Calculated properties

HSE06 gives a (100)-oriented slab of Nb1 Pt1 (film thickness ~9 Å) a calculated bandgap energy of 0.00 eV.
HSE06 gives the (010) surface of Y2ScIn3Se6 (space group C2/m) (18.0 Å film) a calculated bandgap energy of 1.17 eV.
HISS gives Ge2 Zn2 Zr1(001) surface (space group Cmcm) (t_film = 5.7 Å) a calculated bandgap energy of 0.00 eV.
HSE06 gives marcasite-type nickel diselenide(001) surface (t_film = 9.1 Å) a calculated bandgap energy of 0.00 eV.
r²SCAN+D4 predicts that the (11-20) surface of Tl3OAt (space group P63/mmc) (10.8 Å film) has a calculated bandgap energy of 1.74 eV.
vdW-DF-C09 predicts that the (100) surface of RbLiSe (space group P4/nmm) (11.4 Å film) has a calculated bandgap energy of 2.17 eV.
HSE12s predicts that BaMgCu2 (space group R-3m) has a calculated bandgap energy of 0.00 eV.
PBEsol gives Mg6ZnGa2 (space group P-62m) a calculated bandgap energy of 0.00 eV.
HSE06 gives Mg4Ti2SiGeN8 (space group Pm) a calculated bandgap energy of 3.94 eV.
TASK predicts that As1 In3 P2 (space group Pmn21) has a calculated bandgap energy of 1.22 eV.
HISS gives Ca1 Y3(11-20) surface (space group P-6m2) (t_film = 3.6 Å) a calculated bandgap energy of 0.00 eV.
r²SCAN+SOC gives the (11-20) surface of SrCaNF (space group R3m) (7.2 Å film) a calculated bandgap energy of 0.97 eV.
PBEsol gives a (100)-oriented slab of Al1 Ca1 Ga1 Zn2 (~10 Å thick ({100} of the parent tetragonal lattice), outermost Al replaced by In) a calculated bandgap energy of 0.00 eV.
HSE06 predicts that Fe1 Ga12 Ni3 (space group Amm2) has a calculated bandgap energy of 0.00 eV.
mBEEF gives Hf4 N1 O1 (space group P21/c) a calculated bandgap energy of 0.00 eV.
PBEsol predicts that a (100)-oriented slab of Hf2 Te1 (film thickness ~8 Å) has a calculated bandgap energy of 0.00 eV.
PBEsol predicts that O2 Sc1 Sn1(11-20) surface (space group R-3m) (t_film = 4.8 Å) has a calculated bandgap energy of 0.00 eV.
GLLB-SC gives copper germanium sulphide (Cu2GeS3) (space group Fdd2) a calculated bandgap energy of 0.81 eV. Experimentally, Cu2GeS3 (Cc) has a band gap of 1.65 eV (powder, 295 K, quantum-efficiency edge).
HSE06 predicts that Ga6 La1(101) surface (space group P4/nbm) (t_film = 11.8 Å) has a calculated bandgap energy of 0.00 eV.
HSE06 predicts that Au2 Pd5 V1(100) surface (space group I4/mmm) (t_film = 5.9 Å) has a calculated bandgap energy of 0.00 eV.
HSEsol predicts that Mn8Co (space group I4/mmm) (remark: not the ground state; doubtful) has a calculated bandgap energy of 0.00 eV.
HSEsol predicts that Cl4 F2 Rb2 V1(110) surface (space group C2/m) (t_film = 22.4 Å) has a calculated bandgap energy of 3.09 eV.
PBEsol predicts that the (11-20) surface of Hf2Ta2CN3 (space group P-3m1) (4.6 Å film) has a calculated bandgap energy of 0.00 eV.
HISS gives a (001)-oriented slab of Al3 Fe4 (parent-cubic {100} orientation, thickness of about 10 Å, with replacement of the outermost aluminum by indium) a calculated bandgap energy of 0.00 eV.
HSE06 gives Br1 Cl5 Cs2 Os1(100) surface (space group I4mm) (t_film = 7.3 Å) a calculated bandgap energy of 1.55 eV.
r²SCAN+D4 gives Al2 Te5 (space group C2/m) a calculated bandgap energy of 1.20 eV.
r2SCAN gives Mg1 S2 Sc1(11-20) surface (space group R-3m) (t_film = 3.6 Å) a calculated bandgap energy of 0.00 eV.
HISS predicts that Co4 Cu1 Fe1 Pd1 Pt5 (space group Pm) (remark: doubtful: the cell isn't fully relaxed) has a calculated bandgap energy of 0.00 eV.
PBEsol predicts that Au4 Zn1 (space group R-3m) has a calculated bandgap energy of 0.00 eV.
HISS gives Ge1 Nb1 Ti1(101) surface (space group P4/nmm) (t_film = 9.7 Å) a calculated bandgap energy of 0.00 eV.
HISS predicts that a (100)-oriented slab of Al3 Mn1 (approximately 9 Å thick, with Ga on the outermost Al sites) has a calculated bandgap energy of 0.00 eV.
HSE06 predicts that Al2 Hf1 Sc4(10-11) surface (space group R-3m) (t_film = 4.1 Å) has a calculated bandgap energy of 0.00 eV.